When BaBiFSe2 in No. 129 is calculated with SevenNet-l3i5 (machine-learned potential), the mean atomic volume is 28.0 Å³/atom.

When Ge2Bi2Te5 in Cm (+1.6% biaxial strain in the (100) plane) is calculated with PBEsol, the mean atomic volume is 32.1 Å³/atom.

When LuTe2Tl in No. 194 is calculated with LDA, the mean atomic volume is 30.9 Å³/atom.

Experiment gives SiC (cubic, F-43m) a smallest direct gap of 6.0 eV (300 K). We ran GFN1-xTB (tight binding) on 36H-silicon carbide in No. 156 and found that its calculated minimum vertical band gap is 2.929 eV.

When C2H6Hg in No. 14 is calculated with r2SCAN+rVV10, the conduction-band effective mass is 0.94 mₑ.

When copper peroxide in No. 166 is calculated with rev-vdW-DF2, the lowest zone-center optical phonon frequency (negative if imaginary) is 258.3 cm^-1.

When CaInAlF6 in P312 is calculated with r2SCAN, the heat of formation is -3.48 eV per atom.

When Co2InMnN in No. 123 (+0.8% uniaxial strain along [001]) is calculated with MACE-MPA-0 (machine-learned potential), the mean atomic volume is 11.8 Å³/atom.

When Al2B2Mn3 in No. 65 (spins ferromagnetic) is calculated with r2SCAN, the net magnetization is 0.53 Bohr magnetons per atom.

When C2CdPbZr4 in No. 187 is calculated with rSCAN, the density of states N(E) averaged over approximately E_F ± 0.2 eV is 0.429 states/eV per atom.

As measured, SrMnO3 (Pm-3m) has an ordered moment of 2.6 μB (for Mn, 77 K, neutron diffraction). We ran PBEsol on strontium manganite in No. 167 (spins alternating (0001) planes) and found that its highest spin moment of any atom is 2.294 μ_B and its energy referenced to the solution from a ferromagnetic initial guess is -160.0 meV per Mn atom.

When CrN4NbV2 in No. 160 is calculated with OFR2 (remark: doubtful), the density of states N(E) averaged over approximately E_F ± 0.2 eV is 0.669 states/eV per atom, the spin polarization ratio near the Fermi energy is 5.91 % and the highest spin moment of any atom is 2.553 μ_B.

When AlCa2NbO6 in No. 225 is calculated with BEEF-vdW, the conduction-band effective mass is 0.94 mₑ.

When Pb4Hg4S7Se in P3m1 is calculated with r2SCAN, the ρ_calc is 6.500 g/cm3, the mean NN distance is 2.666 Å, the lattice parameter a is 4.256 Å, the c-axis length is 31.50 Å and the average of the 4 shortest interatomic distances from the Hg site is 2.599 Å.

We ran HSE06+D3 on Cl3OP in No. 31 (remark: doubtful: two programs disagree under rev-vdW-DF2) and found that its c-axis length is 5.238 Å.

We ran HISS on Cl10H6Pb4Si4 in No. 2 (at 3 GPa) and found that its calculated minimum vertical band gap is 2.701 eV.